DFT (PBEsol) predicts that B2NAs (space group P-4m2) (-3% uniaxial strain along [110]) (remark: without LO-TO splitting) has a top zone-centre optical mode of 841 cm^-1. DFT (PBEsol) predicts that wurtzite BeTe (space group P63mc) (remark: without LO-TO splitting) has a top zone-centre optical mode of 511 cm^-1. Experiment gives BeTe (F-43m) a highest zone-centre phonon of 461 cm⁻¹ (film, Raman scattering).